Calculated properties

SrCoSb (P63/mmc)
functional: PBEsol
volume: 24 Å³/atom

SnHg5S3Te3 (Cm)
functional: PBEsol
density: 9.072 g/cm³
mean distance to the nearest neighbour: 2.764 Å
lattice constant a: 21.30 Å
lattice constant b: 4.042 Å
lattice constant c: 7.224 Å
β of the conventional cell: 109.6 °

Mn2ScCaGe2 (P-3m1), all spins aligned parallel
functional: AM05
density of states within about 0.4 eV of the Fermi level: 0.878 states/eV per atom
spin polarisation near the Fermi level: -50.06 %
largest spin moment on one atom: 2.955 μB

FeRbO6I (P312)
functional: SCAN
remark: doubtful
hole mass (harmonic mean over directions): 3.615 m_e

Y2Sc2O (P4/mmm), at 4 GPa
functional: r2SCAN
lattice constant a: 4.963 Å
lattice constant c: 4.222 Å
density: 4.531 g/cm³
mean distance to the nearest neighbour: 2.488 Å
shortest distance from O to its first shell of neighbours: 2.111 Å
longest distance from O to its first shell of neighbours: 2.111 Å

HfNbRuNi (P4mm)
functional: M06-SX
calculated band gap: 0.0 eV

Co5Al4Ge (P4/mmm)
functional: MACE-MPA-0 (machine-learned potential)
elastic constant C44: 124.1 GPa
Poisson's ratio (Hill average): 0.276
longitudinal speed of sound in a polycrystal: 6.940 km/s
transverse speed of sound in a polycrystal: 3.859 km/s
elastic Debye temperature: 564.9 K

sodium zinc arsenate (NaZnAsO4) (I-4)
functional: r2SCAN
remark: doubtful
hole mass (harmonic mean over directions): 2.930 m_e

KFr3BrCl3 (Amm2)
functional: r²SCAN+rVV10
calculated smallest direct gap: 4.583 eV

RhCu5 (R32)
functional: PBEsol
lowest optical phonon at the zone centre (negative if imaginary): 106.3 cm⁻¹

TiWS2Se2 (P3m1)
functional: MACE-MPA-0 (machine-learned potential)
remark: doubtful: it includes the strain energy of another functional's geometry
formation energy: -0.8 eV/atom

Hg2Zn2STe3 (R3m)
functional: HSE06
remark: doubtful: it includes the strain energy of another functional's geometry
formation energy: -0.4 eV/atom

ordered In0.5Al0.5Cl3 (C2), +1% axial strain in the [100] direction
functional: rev-vdW-DF2
onset of strong absorption (10 per μm): 3.917 eV
reflectance at 589 nm: 11.32 %
refractive index at 589 nm: 2.014
extinction coefficient at 589 nm: 0.000
refractive index at 193 nm: 2.237
extinction coefficient at 193 nm: 0.404

α-lithium iodate, +2% strain along the [0001] axis, no transverse cell relaxation
functional: LDA
mean electron effective mass: 0.60 m_e

plutonium(III) oxysulfide (Pu2O2S) (P-3m1)
functional: WC
net magnetic moment: 2.0 μB/atom

Al2MgSe4 (P-42m), P222 ordering
functional: B1WC
calculated band gap: 3.0 eV

BaCa3Ge4O12 (Pm)
functional: HSE06
calculated smallest direct gap: 3.046 eV

PdPt3Te8 (R-3m), fixed Pt3PdSe8 cell
functional: rev-vdW-DF2
calculated band gap: 0.0 eV

CuNpSbO (P4/nmm)
functional: PBEsol+SOC
density of states within about 0.2 eV of the Fermi level: 1.459 states/eV per atom
largest spin moment on one atom: 3.007 μB
largest orbital moment on one atom, in size: 2.294 μB

KPH (P1), +3% uniaxial strain along [100]
functional: evGW0@r²SCAN
calculated smallest direct gap: 4.209 eV

Ni2La3S6 (I4/mmm)
functional: optB86b-vdW
density of states within about 0.4 eV of the Fermi level: 0.640 states/eV per atom

C20H8N2S4 (P21), at a pressure of 3 GPa
functional: optPBE-vdW
remark: doubtful
hole mass (harmonic mean over directions): 6.330 m_e

Ti4CoNi3Si4 (Pm), -1.5% uniaxial strain along [010]
functional: LDA
density of states within about 0.4 eV of the Fermi level: 0.654 states/eV per atom

GaInCu2Te4 (Amm2)
functional: MS1
calculated band gap: 0.0 eV
measured: GaInCu2Te4 (alloy, I-42d): band gap 1.27 eV (film, optical absorption)